DFT results

DFT-PBE run on Ta2VSi6 (space group C222) finished: average volume per atom = 14.2 Å^3/atom
PET-OMat-S (machine-learned potential) run on Cu3PSb (space group P-6m2), at 15 GPa finished: average volume per atom = 16.5 Å^3/atom
PET-OMat-S (machine-learned potential) run on NbSiC2 (space group P63mc) finished: average volume per atom = 12.5 Å^3/atom
rVV10 run on TiMoS2Se2 (space group P3m1), +3% biaxial strain in the (0001) plane finished: average volume per atom = 21.4 Å^3/atom
DFT-PBE run on wurtzite InAs (space group P63mc) finished: average volume per atom = 29.6 Å^3/atom [observed: InAs (F-43m): volume 27.79 Å³/atom (diffraction)]
MACE-MPA-0+D3(BJ) (machine-learned potential) run on ordered Mo0.75W0.25S2 (space group Imm2), +0.75% uniaxial strain along [001] finished: average volume per atom = 17.9 Å^3/atom
DFT-PBEsol run on NaCuSe (space group P4/nmm), +2% uniaxial strain along [110] finished: average volume per atom = 18.5 Å^3/atom [observed: unstrained NaCuSe (P4/nmm): volume 19.11 Å³/atom (diffraction)]
PET-OMAD-S (machine-learned potential) run on Ge2Sb2S5 (space group Cm) finished: average volume per atom = 22.5 Å^3/atom
CHGNet 0.3.0+D3(BJ) (machine-learned potential) run on YF3 (space group Pm-3m) finished: average volume per atom = 21.1 Å^3/atom [observed: YF3 (Pnma): volume 11.95 Å³/atom (diffraction)]
PET-MAD-S 1.6 (machine-learned potential) run on SnGe2Si (space group Cm), R3m order with 75% unlike pairs finished: average volume per atom = 25.1 Å^3/atom
DFT (r2SCAN) run on GeSiO4 (space group F-43m) finished: average volume per atom = 19.0 Å^3/atom
MACE-MPA-0 (machine-learned potential) run on rock-salt ScAs (space group Fm-3m) finished: average volume per atom = 20.7 Å^3/atom [observed: volume 20.39 Å³/atom (diffraction)]
PET-OMAD-S (machine-learned potential) run on Sc4RuZnGa2 (space group R-3m), -1.5% uniaxial strain along [0001] finished: average volume per atom = 17.3 Å^3/atom
DFT-PBE run on BiMnO3 (space group R3m) finished: average volume per atom = 13.0 Å^3/atom
vdW-DF-C09 run on BaReO3 (space group P63mc) finished: average volume per atom = 14.9 Å^3/atom
r2SCAN+D3(BJ) run on HfPtS4 (space group P3m1) finished: average volume per atom = 20.9 Å^3/atom
DFT-PBEsol run on Cd2LiGe (space group F-43m) finished: average volume per atom = 18.9 Å^3/atom
DFT-PBE run on Na2O (space group Pnma), +2% uniaxial strain along [100] finished: average volume per atom = 13.8 Å^3/atom [observed: unstrained Na2O (Fm-3m): volume 14.25 Å³/atom (diffraction)]
PET-OMat-S (machine-learned potential) run on Fe3AlB (space group Pm-3m) finished: average volume per atom = 11.0 Å^3/atom
DFT-PBE run on IrCoNi2Si4 (space group Pm), -2.4% biaxial strain in the (001) plane finished: average volume per atom = 12.4 Å^3/atom
PET-OMat-S (machine-learned potential) run on AlB2-type WB2 (space group P6/mmm) finished: average volume per atom = 8.9 Å^3/atom [observed: volume 8.03 Å³/atom (diffraction)]
rev-vdW-DF2 run on SnSiTe (space group P4/nmm) finished: average volume per atom = 26.5 Å^3/atom
PET-OMAD-S (machine-learned potential) run on ordered Hf0.25Zr0.25Ti0.5Si (space group Pmmm) finished: average volume per atom = 15.7 Å^3/atom
DFT-PBEsol run on In2GaBN4 (space group P3m1) finished: average volume per atom = 12.0 Å^3/atom
GFN1-xTB (tight binding) run on Ga2Al2NAs3 (space group P-4m2) finished: average volume per atom = 19.6 Å^3/atom
PET-MAD-S 1.6 (machine-learned potential) run on Ta5HfC6 (space group P-3m1) finished: average volume per atom = 11.3 Å^3/atom
SevenNet-l3i5 (machine-learned potential) run on L12 VPd3 (remark: not the ground state) finished: average volume per atom = 14.9 Å^3/atom [observed: VPd3 (I4/mmm): volume 14.34 Å³/atom (diffraction)]
rigid-ion Morse (force field) run on ordered BaZr0.5Ti0.5O3 (space group P4/mmm), -1.5% uniaxial strain along [110] finished: average volume per atom = 13.8 Å^3/atom
PBE+U run on inverse spinel Co2TiO4 (space group Imma) finished: average volume per atom = 11.0 Å^3/atom
DFT-PBE run on TiO2(B), at 2 GPa finished: average volume per atom = 12.0 Å^3/atom [observed: TiO2 (P42/mnm) at ambient pressure: volume 10.39 Å³/atom (diffraction)]
DFT-PBEsol run on SiTi (space group Fm-3m) finished: average volume per atom = 16.0 Å^3/atom
DFT-PBEsol run on Ag3As (space group P63cm), +1.5% biaxial strain in the (0001) plane finished: average volume per atom = 18.0 Å^3/atom